{"formula": "TaTiSi4", "sg": "C2/m", "case": "on the lattice of ZrTiSi4", "xc": "SG4", "calculated energy gap [eV]": 0.00}
{"formula": "CdFeRhSc", "sg": "F4̄3m", "xc": "DFT-LDA", "lowest optical phonon frequency at Γ (imaginary shown as negative) [cm⁻¹]": 145.8}
{"formula": "AgAu₂Zn", "sg": "P4/mmm", "case": "P = 3 GPa", "xc": "HISS", "density of states N(E) averaged over approximately EF ± 0.2 eV [states/eV per atom]": 0.229, "avg. Fermi velocity vF [10⁵ m/s]": 12.61}
{"formula": "GaRbTe₂", "sg": "I4/mcm", "xc": "GGA-PBEsol", "θD from the mean sound velocity [K]": 152.2}
{"formula": "BaAl4GeSi2", "sg": "P4/mmm", "xc": "HSE", "atomic volume [Å3/atom]": 21.6}
{"formula": "AgF₆GaRb₂", "sg": "P3̄m1", "xc": "GGA-PBEsol", "formation energy from the elements [eV atom⁻¹]": -2.38}
{"formula": "AgCu₃MgSn", "sg": "R3m", "xc": "r²SCAN+SOC", "atomic volume [Å3/atom]": 15.5}
{"formula": "Ga₅RuSc", "sg": "P4/mmm", "xc": "HISS", "atomic volume [Å3/atom]": 16.7}
{"formula": "MoNb₅", "sg": "Cmmm", "xc": "r²SCAN", "remark": "without LO-TO splitting", "highest optical phonon frequency at Γ [cm⁻¹]": 234}
{"formula": "AuGeIn₂Sr", "sg": "I4mm", "case": "under uniaxial strain of -0.5% in the [110] direction", "xc": "GGA-PBEsol", "lowest optical phonon frequency at Γ (imaginary shown as negative) [cm⁻¹]": 52.78}
{"formula": "F₄O₂Rb₂W", "sg": "C2/m", "xc": "r²SCAN", "mass density [g/cm3]": 5.112, "average distance from each atom to its closest neighbor [Å]": 2.121, "unit-cell parameter a [Å]": 10.60, "lattice constant b [Å]": 5.890, "lattice parameter c [Å]": 4.817, "conventional unit cell angle β [deg]": 91.42}
{"formula": "MoP₂", "sg": "Fd3̄m", "xc": "GGA-PBEsol", "formation energy from the elements [eV atom⁻¹]": 0.64}
{"formula": "Mg₂N₂Zn", "sg": "C2/m", "xc": "r²SCAN", "formation energy from the elements [eV atom⁻¹]": -0.60}
{"formula": "monoclinic wolframite NbO₄Sc", "xc": "GGA-PBEsol", "static dielectric constant κ": 26.7}
{"formula": "CoCuPt₂", "sg": "Pmmm", "xc": "HSE", "density of states N(E) averaged over approximately EF ± 0.2 eV [states/eV per atom]": 0.338, "spin polarization near the Fermi level [%]": -21.04, "largest local spin magnetic moment μ_spin [Bohr magnetons]": 2.473}
{"formula": "CMn₃Zn", "sg": "Pm3̄m", "case": "(110)-plane biaxial strain: -2.4%", "experiment": "unstrained CMn3Zn (cubic, Pm-3m): ordered moment 1.6 μB (for Mn, ferromagnetic cubic phase, between 233 K and 380 K)", "xc": "MS-B86bl", "density of states N(E) averaged over approximately EF ± 0.2 eV [states/eV per atom]": 0.602, "spin polarization near the Fermi level [%]": 8.83, "largest local spin magnetic moment μ_spin [Bohr magnetons]": 3.157, "E(ε) − E(0) [meV/atom]": 13.55, "mean in-plane stress (negative in compression) [GPa]": -6.064}
{"formula": "BaIrO₆Si", "sg": "P312", "case": "under uniaxial strain of +1% in the [112̄0] direction", "xc": "SevenNet-l3i5 (machine-learned potential)", "remark": "without LO-TO splitting", "highest optical phonon frequency at Γ [cm⁻¹]": 696}
{"formula": "fluorite-type LaH2", "sg": "Fm-3m", "experiment": "formation enthalpy -0.7169 eV/atom", "xc": "RPA@r²SCAN", "formation energy from the elements [eV atom⁻¹]": -0.66}
{"formula": "AlW", "sg": "Fd3̄m", "xc": "PET-OMAD-S (machine-learned potential)", "formation energy from the elements [eV atom⁻¹]": 0.01}
{"formula": "Fe₂NiPt₃", "sg": "C2/m", "xc": "PET-OMat-S (machine-learned potential)", "lowest optical phonon frequency at Γ (imaginary shown as negative) [cm⁻¹]": 87.00}
{"formula": "BaMnOS", "sg": "P2₁/m", "xc": "GGA-PBEsol", "total magnetic moment per atom [Bohr magnetons per atom]": 0.00}
{"formula": "As₂NaTa", "sg": "I4̄2d", "xc": "r²SCAN", "lowest optical phonon frequency at Γ (imaginary shown as negative) [cm⁻¹]": 42.03}
{"formula": "InB5P6", "sg": "R3", "xc": "revM11", "calculated energy gap [eV]": 5.95}
{"formula": "BaLaO₆Sn₂", "sg": "Fm3̄m", "xc": "SevenNet-l3i5 (machine-learned potential)", "formation energy from the elements [eV atom⁻¹]": -2.16}
{"formula": "B₂CaO₆Y", "sg": "R3̄", "case": "in the unit cell of BaYB₂O₆", "xc": "r²SCAN", "remark": "doubtful: the average over energy may be far from the value at the Fermi level itself, and can even change the other way", "density of states N(E) averaged over approximately EF ± 0.2 eV [states/eV per atom]": 0.810}
{"formula": "AlCoIrTa", "sg": "R3m", "xc": "GGA-PBEsol", "atomic volume [Å3/atom]": 14.1}
{"formula": "Br₂K", "sg": "C2/m", "case": "(100) in-plane biaxial strain of +4.5%, no out-of-plane cell relaxation", "xc": "HSE", "lowest optical phonon frequency at Γ (imaginary shown as negative) [cm⁻¹]": 23.87}
{"formula": "ZnP2", "sg": "Pna21", "experiment": "ZnP2 (P43212): volume 19.82 Å³/atom (diffraction)", "xc": "SevenNet-0 (machine-learned potential)", "atomic volume [Å3/atom]": 20.2}
{"formula": "GaLaPdSi", "sg": "R3m", "xc": "HISS", "density of states N(E) averaged over approximately EF ± 0.2 eV [states/eV per atom]": 0.318, "avg. Fermi velocity vF [10⁵ m/s]": 7.356}
{"formula": "La₂MnNZn", "sg": "P4/mmm", "xc": "GGA-PBEsol", "isotropic aggregate VS [km/s]": 2.601, "θD from the mean sound velocity [K]": 317.3}
{"formula": "Ta4SiCN2", "sg": "Pmm2", "xc": "r²SCAN", "atomic volume [Å3/atom]": 12.4}
{"formula": "Ag₂CaCl₆Sn", "sg": "R3", "xc": "PBE0", "bulk modulus B [GPa]": 30}